Within PBEsol+DMFT, K2TiRuO6 (space group Fm-3m) is found to have a largest lasting moment of a d shell in the paramagnet of 0.765 μB and a largest instantaneous moment of a d shell of 1.842 μB.

a (11-20)-oriented In3GaAsSb3 surface (space group R3m) (6.7 Å film) was studied in DFT-HSE06 (remark: doubtful: it includes the strain energy of another functional's geometry), where its surface energy equals 0.47 J/m2.

a (010)-oriented Pd2Bi surface (space group Cmc21) (18.2 Å film) was studied in HSE03, where its density of states within about 0.2 eV of the Fermi level equals 0.344 states/eV per atom.

Within DFT-PBEsol, YSc2O4 (space group Cmcm) is found to have a density of states within about 0.4 eV of the Fermi level of 0.252 states/eV per atom.

Within DFT-r2SCAN, a Ru_Nb center in Nb2O5 (space group P-1) (1 in 8) is found to have a substitution energy of 7.31 eV.

Within HSE06+D3, Mg2SbAsSe6 (space group R3) is found to have a median energy of the optical transitions of 5.598 eV and an energy of mixing from MgSbSe3 and MgAsSe3 in the R-3 structure of 1.973 meV/atom.

A neutral v_Cu center in CsNa2CuO2 (space group I4/mmm) (30-atom cell, from the pure elements) was studied in r2SCAN+D4, where its formation energy equals 1.40 eV.

Within GW (G0W0@r2SCAN), α-PbO2-type SnO2 is found to have a calculated band gap of 3.31 eV. As measured, SnO2 (Pbcn) has a band gap of 3.74 eV (film, optical transmission).